| crystal | space group | case | measured | theory | remark | result |
|---|---|---|---|---|---|---|
| SiGe | P-6m2 | +2.4% biaxial strain in the (10-10) plane, other dimensions held | - | PBE | - | ΔE vs. the undeformed cell 14.10 meV/atom; average in-plane normal stress (+ tensile, − compressive) 4.026 GPa |
| GaBAsSb | R3m | - | - | PET-OMAD-S (machine-learned potential) | - | B0 79 GPa |
| Ti2N2O | Cmc21 | on the lattice of Ge2N2O | - | PBE | doubtful | computed VBM–CBM gap 2.08 eV |
| Sr2TiNbO6 | P4/mmm | +3% biaxial strain in the (001) plane, other dimensions held | - | PET-OMat-S (machine-learned potential) | - | ΔE vs. the undeformed cell 27.47 meV/atom; average in-plane normal stress (+ tensile, − compressive) 10.40 GPa |
| ZnSiSb2 | R3m | - | - | revPBE | - | D(E) averaged from about 0.2 eV below to about 0.2 eV above EF 0.215 states/eV per atom; average vF 4.420 10⁵ m/s |
| cubic Cs2AgBiCl6 | - | - | volume = 31.43 Å³/atom (293 K, diffraction) | r²SCAN | - | atomic volume 31.6 Å^3/atom |
| Cr4PbO8 | R-3m | - | - | PBE+U | - | atomic volume 13.9 Å^3/atom |
| ordered CdTe0.5S0.5 | P-4m2 | - | - | LDA | doubtful: the gap is so narrow that the bands may be inverted | direction-averaged hole mass mh (harmonic mean) 0.081 m_e |
| Cs2ZrI6 | Fm-3m | +1.6% biaxial strain in the (001) plane, other dimensions held | - | LDA | - | computed smallest direct gap 1.533 eV |
| Ag2MnTiF8 | I-4 | - | - | PBE+U | - | maximum site-projected spin moment 4.640 μ_B |
| CdHgZnS3 | P3m1 | - | - | MACE-MPA-0 (machine-learned potential) | - | B0 54 GPa |
| ZnSnO2 | I4mm | - | - | LDA | - | computed smallest direct gap 1.394 eV |
| PtCoO2 | R-3m | - | - | optB88-vdW | - | average vF 5.860 10⁵ m/s |
| Ba2TiSnO6 | P4/mmm | at 5 GPa | - | PBEsol | - | lattice parameter along the a axis 4.021 Å; c 8.004 Å; ρ 6.892 g/cc; average nearest-neighbour interatomic distance 2.141 Å |
| ordered AlP0.5As0.5 | R3m | - | - | PET-OMat-S+D3(BJ) (machine-learned potential) | - | minimum optical phonon frequency ω_min at the Γ point (imaginary modes negative) 80.85 cm-1 |
| InVP2Br2 | P-6m2 | - | - | revPBE | doubtful: it includes the strain energy of another functional's geometry | formation enthalpy -0.27 eV per atom |
| Ge4SOSeTe | Pm | - | - | r2SCAN+rVV10 | - | computed smallest direct gap 0.597 eV |
| zinc-blende GaSb | F-43m | - | - | PBE | - | atomic volume 30.0 Å^3/atom |
| ScZrTaV | Pmm2 | under biaxial strain of +0.75% in the (001) plane | - | PBEsol | - | lattice parameter along the a axis 3.384 Å; lattice parameter b 4.504 Å; c 4.885 Å; ρ 8.207 g/cc; average nearest-neighbour interatomic distance 2.854 Å; min. V–1NN distance 2.837 Å |
| Li2HOCl | Pnma | - | - | PBEsol | - | atomic volume 14.5 Å^3/atom |
| YTaBr2Cl6 | P1 | uniaxially strained by +0.5% along [001] | - | PBE+D3(BJ) | - | computed smallest direct gap 1.696 eV |
| BeBrCl | Pbam | -3% uniaxial strain along [001] | - | LDA | - | direction-averaged hole mass mh (harmonic mean) 1.840 m_e; ΔE vs. the undeformed cell 4.145 meV/atom; stress along the uniaxial loading direction (positive for tension) -1.760 GPa |
| MoReSe4 | P-6m2 | - | - | MACE-MPA-0 (machine-learned potential) | doubtful: it includes the strain energy of another functional's geometry | formation enthalpy -0.36 eV per atom |
| YCrF7 | P21 | - | - | PBE+U | - | maximum site-projected spin moment 2.020 μ_B |
| Ba3Ti2SnO9 | Pmm2 | - | - | MACE-MPA-0 (machine-learned potential) | without LO-TO splitting | highest phonon wavenumber at q = 0 (without LO–TO splitting) 673 cm-1 |
| Li3Co2NiO6 | C2/m | under biaxial strain of +1.6% in the (001) plane | - | PBEsol | - | atomic volume 8.2 Å^3/atom |
| CuPt-ordered In0.5Ga0.5Sb | R3m | under biaxial strain of -0.8% in the (0001) plane | - | PET-MAD-S 1.6 (machine-learned potential) | - | atomic volume 31.6 Å^3/atom |
| CoAgNi | P3m1 | - | - | rSCAN | doubtful | D(E) averaged from about 0.4 eV below to about 0.4 eV above EF 0.919 states/eV per atom; maximum site-projected spin moment 2.025 μ_B |
| PbSnI6 | - | freestanding sheet, in-plane strain: +1.2%, biaxial | - | SevenNet-0 (machine-learned potential) | - | ΔE vs. the undeformed cell 0.762 meV/atom; average in-plane stress (tensile positive) 0.136 N/m |
| SnC | P6_3mc | +3% shear deformation between [1-100] and [11-20] | - | PBEsol | - | computed smallest direct gap 0.718 eV |
| ordered GaP0.375As0.25Sb0.375 | Pm | - | - | PBEsol | doubtful: it includes the strain energy of another functional's geometry | formation enthalpy -0.22 eV per atom |
| In5Al2N5Sb2 | R3m | - | - | PET-OMat-S (machine-learned potential) | - | minimum optical phonon frequency ω_min at the Γ point (imaginary modes negative) 13.06 cm-1 |